Calculated properties

shandite-type Co$_3$Sn$_2$S$_2$ by r2SCAN+rVV10 -> v$_L$ 5.28 km/s, transverse sound velocity v$_t$ 2.99 km/s, Debye temperature 398 K
beta-Ga2O3 (C2/m), on the r2SCAN structure by QSGW with the vertex -> computed direct band gap 5.79 eV; vs observed: smallest direct gap = 4.9 eV (β, ARPES)
matlockite-type BaClF by r2SCANh -> lattice parameter a 4.401 Å, unit-cell edge length c 7.235 Å; vs observed: a = 4.416, c = 7.248 Å (diffraction)
rock-salt EuS (Fm-3m) by revPBE -> frequency of the q = 0 transverse optical mode 180 cm-1; vs observed: zone-centre TO phonon = 178.4 cm⁻¹ (cubic, IR measurement)
cubic CsSnCl$_3$ by PBE0 -> computed band gap 1.95 eV; vs observed: band gap = 2.83 eV (cubic perovskite, powder, 300 K, UV-visible diffuse reflectance)
CsH2PO4 (P21/m) by vdW-DF3-opt2 -> elastic constant C$_{33}$ 41.9 GPa, elastic constant C$_{44}$ 10.4 GPa, elastic constant C$_{66}$ 10.4 GPa
TlAgSe$_2$ (P$\bar{3}$1m, no. 162) by HSE06, corrected for spin-orbit coupling -> formation energy per atom 0.14 eV/atom
Rb$_5$Li$_6$B$_{11}$O$_{22}$ (C2, no. 5) by BLYP -> lattice parameter a 11.945 Å, unit-cell parameter b 7.212 Å, unit-cell edge length c 14.201 Å, β angle 108.28 °
rock-salt LaN by LAK -> cell volume per atom 19.2 Å³/atom; vs observed: volume = 18.30 Å³/atom (diffraction)
VMoO5 (P4/n) by revTPSS -> m$_{spin}$(V) 0.61 μB; vs observed: ordered moment = 0.41 μB (for V, 2 K, neutron powder diffraction)
rhombohedral InSe by SCAN -> lattice parameter a 4.034 Å, unit-cell edge length c 25.751 Å; vs observed: a = 4.02, c = 25.05 Å (rhombohedral)
WAl$_4$ (Cm, no. 8) by SCAN -> lattice parameter a 5.226 Å, unit-cell parameter b 17.633 Å, unit-cell edge length c 5.180 Å, β angle 99.81 °
tetragonal TlSe (I4/mcm) by rev-vdW-DF2 -> v$_L$ 2.31 km/s, transverse sound velocity v$_t$ 1.27 km/s, Debye temperature 136 K; vs observed: Debye temperature = 180 K (tetragonal)
monoclinic Cu$_2$GeS$_3$ by r2SCAN0 -> cell volume per atom 18.3 Å³/atom
cubic GaMo$_4$S$_8$, at the r²SCAN equilibrium geometry by G₀W₀@HSE06 with spin-orbit coupling -> computed band gap 0.86 eV
cubic BAs by vdW-DF2 -> K$_0$ 111 GPa; vs observed: bulk modulus = 148 GPa (cubic)
rock-salt RbF (Fm$\bar{3}$m, no. 225) by r²SCAN -> cohesive energy 3.67 eV/atom; vs observed: cohesive energy = 171 kcal/mol
ZnSc2S4 (Fd-3m) by optB86b-vdW -> lattice parameter a 10.463 Å; vs observed: a = 10.483 Å (spinel)
α-CoI2 (P-3m1) by vdW-DF2 (remark: in its own antiferromagnetic order) -> net magnetic moment μ 0.00 Bohr magnetons per atom
full-Heusler Co$_2$FeSi by revPBE+D3 -> m$_{spin}$(Co) 1.35 μB, m$_{spin}$(Fe) 2.73 μB; vs observed: ordered moment = 1.2 μB (L2_1 full Heusler, for Co, 300 K, XMCD at L2), ordered moment = 2.6 μB (L2_1 full Heusler, for Fe, 300 K, XMCD at L2)
pyrochlore KOs$_2$O$_6$ by optB86b-vdW -> lattice parameter a 10.133 Å; vs observed: a = 10.101 Å (cubic beta-pyrochlore, X-ray diffraction)
KPb$_2$Cl$_5$ (P2$_1$/c, no. 14) by r2SCAN0 (remark: it relaxed far from the starting structure) -> cell volume per atom 27.7 Å³/atom; vs observed: volume = 27.44 Å³/atom (diffraction)
NdAlO$_3$ perovskite (R$\bar{3}$c, no. 167) by revPBE+D3 -> high-frequency relative permittivity 4.55
Cr2O3 (R-3c), on the r2SCAN+U structure by RPA -> K$_0$ 235 GPa; vs observed: bulk modulus = 231 GPa (eskolaite, isothermal, high-pressure XRD)